{"compound": "GaAlIn3P5", "space_group": "Cm", "method": "r²SCAN+rVV10", "mean atomic volume [Å3/atom]": 23.2}
{"compound": "Nb3BaO6", "space_group": "R3m", "method": "r²SCAN", "remark": "doubtful: this method may have relaxed the cell to another structure than the given one", "cell length a [angstrom]": 12.25, "lattice parameter c [angstrom]": 2.866, "calculated density [g/cc]": 6.847, "average nearest-neighbor distance [angstrom]": 2.129, "mean separation ⟨d⟩ between barium and its 8 closest neighbors [angstrom]": 2.697, "expt.": "a = 11.433, c = 3.495 Å (diffraction)"}
{"compound": "GeSi9", "space_group": "R3m", "system": "Ga-on-Si substitution (Ga_Si) (site 5 of 9), site fraction 1/36", "method": "GGA-PBEsol", "ΔE_sub [eV]": 0.63}
{"compound": "AlBN2", "system": "(010) thin film, ~10 Å thick, indexed on the ordered crystal's axes", "method": "HSE", "ionization energy [eV]": 6.00}
{"compound": "Ta2ScYO8", "space_group": "P2", "system": "F-on-O substitution (F_O) (next to 2 Ta and 1 Y), doped with 12.5% fluorine", "method": "r²SCAN", "net spin magnetization integrated over the cell [μ_B]": 1, "largest atomic spin magnetic moment [μ_B]": 0.132}
{"compound": "TiS", "system": "(11-20) thin film, thickness ~8 Å, Se replacing the outermost S atoms", "method": "r²SCAN", "net spin moment [Bohr magnetons per atom]": 0.37}
{"compound": "chalcopyrite GaCuSe2", "system": "neutral vacant Se site (Va_Se), 32-atom cell, chemical potentials of the pure elements", "method": "PBE+D4", "remark": "doubtful: it includes the strain energy of another functional's geometry", "defect formation energy [eV]": 2.64}
{"compound": "Ga4TeSe2S", "space_group": "P3m1", "system": "P-on-Se substitution (P_Se) (site 1 of 2), site fraction 1/8", "method": "r²SCAN", "remark": "doubtful", "computed largest energy gap near the Fermi level [eV]": 0.808}
{"compound": "rock-salt LaSe", "space_group": "Fm-3m", "system": "(110) surface, 17.0 Å film", "method": "GGA-PBE", "density of electronic states g(E) within roughly 0.2 eV on either side of the Fermi level [states/eV per atom]": 0.651}
{"compound": "GeSi2N4", "space_group": "Pm", "method": "PBE0", "computed largest energy gap near the Fermi level [eV]": 6.030, "computed highest occupied to lowest unoccupied eigenvalue gap [eV]": 6.030}
{"compound": "SnZnO3", "space_group": "R3c", "method": "GGA-PBE", "cell length a [angstrom]": 5.350, "lattice parameter c [angstrom]": 14.22, "expt.": "a = 5.262, c = 14.003 Å (powder)"}
{"compound": "MoAlGe", "space_group": "P3212", "method": "GGA-PBEsol", "E_form [eV per atom]": -0.32}